[HSE06 hybrid DFT] Cs2Pb2I2Cl3Br (Amm2): lattice constant a = 6.429 Å, lattice constant b = 11.44 Å, lattice constant c = 11.13 Å, density = 4.544 g/cm³, mean distance to the nearest neighbour = 3.143 Å, shortest distance from Br to its first shell of neighbours = 3.031 Å
[DFT (PBEsol)] WMoPt2 (Pmmm): density of states within about 0.2 eV of the Fermi level = 0.779 states/eV per atom, mean Fermi velocity = 3.775 10⁵ m/s, shear modulus (Hill average) = 161.8 GPa, Young's modulus (Hill average) = 414.2 GPa, Drude plasma energy (mean over directions) = 5.817 eV, resistivity times mean free path, ρλ (mean over directions) = 8.200 10⁻¹⁶ Ω m²
[DFT (PBEsol)] AlB2P3 (P3m1) (remark: without LO-TO splitting): highest zone-center phonon = 748 cm⁻¹
[HSE06 hybrid DFT] CaMgTl2I6 (Pm) (remark: doubtful: it includes the strain energy of another functional's geometry): energy of mixing from CaTlI3 and MgTlI3 in the P21/m structure = 6.156 meV/atom
[HISS] In3Ga5Se5S3 (P3m1): theoretical band gap = 2.03 eV
[SevenNet-0 (machine-learned potential)] H4NF (P-43m), +4.5% shear strain between [110] and [001] (remark: without LO-TO splitting): highest zone-center phonon = 3121 cm⁻¹; vs experiment: unstrained H4NF (P63mc): highest zone-centre phonon 2876 cm⁻¹ (powder, Raman spectroscopy)
[r2SCAN+rVV10] CsInBr3 (Imm2) (remark: doubtful: it includes the strain energy of another functional's geometry): formation energy = -1.57 eV per atom
[HSE06 hybrid DFT] Ti3Rh2Ag (P4/mmm): magnetic moment = 0.42 μB per atom
[TASK] MgCdZn4S6 (P3m1): hole mass (harmonic mean over directions) = 0.721 m_e
[SevenNet-0+D3(BJ) (machine-learned potential)] TeOCl2 (Pca21): volume = 22.6 Å³ per atom
[MACE-MPA-0 (machine-learned potential)] HfTi2Rh2NiAl3 (Amm2): lowest optical phonon at the zone centre (negative if imaginary) = 106.3 cm⁻¹
[HSE06 hybrid DFT] α-quartz GeO2: lowest optical phonon at the zone centre (negative if imaginary) = 117.2 cm⁻¹
[r2SCAN meta-GGA] hexagonal-diamond Ge (P63/mmc): volume = 22.8 Å³ per atom; vs experiment: Ge (Fd-3m): volume 22.63 Å³/atom (298 K, diffraction)
[optB88-vdW] Mg2Al3InO8 (Cm): volume = 9.7 Å³ per atom
[optB88-vdW] Hf3S5Se (R3): volume = 22.5 Å³ per atom
[optB88-vdW] Ag3Zn (Pm-3m): volume = 16.9 Å³ per atom
[HSE06 hybrid DFT] CsTlK2I4 (P2/m): density = 3.921 g/cm³, mean distance to the nearest neighbour = 3.595 Å, lattice constant a = 8.945 Å, lattice constant b = 5.158 Å, lattice constant c = 8.977 Å, β of the conventional cell = 109.3 °
[r2SCAN+D3(BJ)-ATM+SOC] Rb2NaKH4 (Cmmm): theoretical band gap = 2.95 eV
[vdW-DF2] Li2TaNbO6 (Amm2), +0.5% biaxial strain in the (001) plane: theoretical smallest direct gap = 3.034 eV
[DFT-LDA] WAlO4 (C2/m), +1% isotropic strain within the (001) plane: theoretical band gap = 1.03 eV
[DFT (PBEsol)] Zn4SSe2Te (Pmm2): transverse speed of sound in a polycrystal = 2.320 km/s, elastic Debye temperature = 272.2 K
[HSE06 hybrid DFT] MgTiN2 (R-3m), +2% isotropic strain within the (0001) plane: strain normal to the (0001) plane = -0.659 %
[DFT (PBEsol)] CsKZrF6 (P312): lowest optical phonon at the zone centre (negative if imaginary) = 30.79 cm⁻¹, mean electronic relative permittivity = 1.944, long-wavelength refractive index (mean over directions) = 1.394, birefringence (extraordinary less ordinary index) = -0.023
[PET-MAD-S 1.6 (machine-learned potential)] Ga4AlPN3Sb (Cm) (remark: doubtful: the cell and its end members may not have kept one structure): energy of mixing from Ga4AlP4Sb and Ga4AlN4Sb in the Imm2 structure = 107.1 meV/atom
[r2SCAN+SOC] GaAl3BAs5 (R3m), +1.5% isotropic strain within the (0001) plane: theoretical band gap = 0.30 eV
[r2SCAN meta-GGA] La2RuGe (Amm2): density of states within about 0.2 eV of the Fermi level = 0.473 states/eV per atom, mean Fermi velocity = 3.527 10⁵ m/s, Drude plasma energy (mean over directions) = 2.575 eV, resistivity times mean free path, ρλ (mean over directions) = 33.49 10⁻¹⁶ Ω m²
[DFT-LDA] ZrGa2 (P6/mmm): volume = 16.9 Å³ per atom; vs experiment: ZrGa2 (Cmmm): volume 17.69 Å³/atom (diffraction)
[DFT (PBEsol)] TiNi2P2 (I4/mmm), with the lattice vectors of ScNi2P2: density of states within about 0.2 eV of the Fermi level = 0.448 states/eV per atom, Drude plasma energy (mean over directions) = 3.020 eV, Drude plasma energy (in the basal plane) = 3.213 eV, Drude plasma energy (along c) = 2.592 eV, resistivity times mean free path, ρλ (mean over directions) = 19.38 10⁻¹⁶ Ω m², resistivity times mean free path, ρλ (in the basal plane) = 16.98 10⁻¹⁶ Ω m²
[HSE12s] Pt2CuAl2 (P3m1): density of states within about 0.2 eV of the Fermi level = 0.407 states/eV per atom
[r2SCAN meta-GGA] Mn2Co3Al (Cmmm), +0.75% isotropic strain within the (100) plane: longest distance from Al to its first shell of neighbours = 2.877 Å, strain normal to the (100) plane = -0.398 %
[r2SCAN+rVV10] Sn2S3 (C2/m): volume = 23.1 Å³ per atom; vs experiment: Sn2S3 (Pnma): volume 23.34 Å³/atom (diffraction)
[MACE-MPA-0 (machine-learned potential)] Hf3ZrO (Pm-3m): formation energy = -1.11 eV per atom